DFT results

* monoclinic titanium(IV) oxysulfate (C2/c): r2SCAN meta-GGA average volume per atom 12.0 Å3/atom [experiment: TiO(SO4) (Pnma): volume 12.95 Å³/atom (298 K, diffraction)]
* hexagonal Bi2 Hf4 In1 N2 (P6_3/mmc): r2SCAN meta-GGA average volume per atom 19.5 Å3/atom
* triclinic Al1 Ge1 Si6 Ti4 (P-1): r2SCAN meta-GGA average volume per atom 14.5 Å3/atom
* hexagonal Ca2 Hf1 O4 (P-62m): r2SCAN meta-GGA average volume per atom 12.8 Å3/atom